Calculated properties

HSE12s run on rock-salt plutonium arsenide finished: density of states within about 0.4 eV of the Fermi level = 1.429 states/eV per atom, spin polarisation near the Fermi level = 96.80 %, largest spin moment on one atom = 4.938 μB; vs experimental value: ordered moment 0.67 μB (for Pu)
DFT (r2SCAN) run on monoclinic Mg2Pb5S7 (space group No. 12), neutral point defect S(Pb) (site 2 of 3), supercell of 42 atoms finished: mean outward shift of the defect site's first shell of neighbours = 0.069 Å, largest shift of a host atom = 0.286 Å
DFT (r2SCAN) run on cubic Hg2Zn2OF6 (space group No. 227), neutral point defect O(i), vs. pure elements, 44 atoms/cell finished: defect formation energy = 0.90 eV
SevenNet-l3i5 (machine-learned potential) run on silicon diarsenide, neutral point defect V(As) (site 3 of 4) in a sheet, in the arsenic-rich limit, using a cell of 48 atoms finished: defect formation energy = 1.01 eV
DFT (r2SCAN) run on monoclinic Ba4Sn2Bi5 (space group No. 10) finished: density of states within about 0.4 eV of the Fermi level = 0.452 states/eV per atom
r2SCAN+rVV10 run on Zr5C2N3 (space group I4/mmm), neutral N vacancy (site 1 of 2), 50-atom cell finished: density of states within about 0.4 eV of the Fermi level = 0.255 states/eV per atom
DFT (r2SCAN) run on hexagonal YHf2Zn6 (space group No. 191), neutral point defect Zn(Hf), vs. pure elements, 27 atoms/cell finished: defect formation energy = 1.49 eV
r2SCAN+rVV10 run on MAX-phase Ta2GaC finished: density of states within about 0.4 eV of the Fermi level = 0.333 states/eV per atom
DFT (PBEsol) run on Cs2PbBr4 (space group C2/m), (100) surface, 6.2 Å film finished: ionization energy = 5.02 eV
hybrid DFT (HSE06) run on tetragonal Mg4AgGa5 (space group No. 123), (1 1 0) slab, 6.3 Å slab finished: calculated band gap = 0.00 eV
DFT (PBEsol) run on orthorhombic Ru2Si (space group No. 62), point defect Mn(Ru) (site 2 of 2), 1 out of 16 (remark: doubtful: the reference from which the result counts may be unsound) finished: substitution energy = 0.16 eV
DFT (r2SCAN) run on MgZn5STe3Se2 (space group Pm) finished: hole mass (harmonic mean over directions) = 0.295 m_e, energy of mixing from MgZn5SSe5 and MgZn5STe5 in the Pm structure = 20.56 meV/atom
hybrid DFT (HSE06) run on orthorhombic SnGe6Se3S2Te2 (space group No. 44) finished: calculated band gap = 0.32 eV
DFT (PBEsol) run on SrIrZnSn (space group R3m), (11-20) surface, 4.4 Å film finished: surface energy = 0.95 J/m2
hybrid DFT (HSE06) run on rhombohedral Ca4PdAu2Ag (space group No. 166) finished: density of states within about 0.2 eV of the Fermi level = 0.533 states/eV per atom
vdW-DF-cx run on orthorhombic Ca3TaN3 (space group No. 63), (0 0 1) slab, 12.7 Å slab finished: calculated band gap = 0.39 eV
HSE12s run on MnAl (space group Pm-3m) finished: calculated band gap = 0.00 eV
r2SCAN+SOC run on monoclinic Ba4Sr3Ca2 (space group No. 12), (1 0 0) slab, 9.0 Å slab finished: density of states within about 0.2 eV of the Fermi level = 2.173 states/eV per atom
hybrid DFT (HSE06) run on tetragonal YIrPtSi2 (space group No. 129), (1 0 0) slab, 4.1 Å slab (remark: doubtful: it includes the strain energy of another functional's geometry) finished: surface energy = 1.91 J/m2
PBEsol+DMFT run on tetragonal Ba2CuO4 (space group No. 139) finished: largest lasting moment of a d shell in the paramagnet = 0.000 μB, largest instantaneous moment of a d shell = 0.887 μB, mass enhancement of the quasiparticles = 1.069
DFT (PBEsol) run on W3GeSi5, (110) film, ~9 Å thick finished: calculated band gap = 0.00 eV
DFT-LDA run on orthorhombic Sc2NiIn2Sn4 (space group No. 65), (1 0 0) slab, 8.5 Å slab (remark: doubtful: it includes the strain energy of another functional's geometry) finished: surface energy = 1.12 J/m2
DFT (r2SCAN) run on orthorhombic GdPd2Si (space group No. 62), (0 0 1) slab, 8.3 Å slab finished: net moment = 1.81 μB/atom
r2SCAN+rVV10 run on scheelite-type yttrium orthovanadate, (1 0 1) slab, 4.6 Å slab finished: electron affinity = 3.40 eV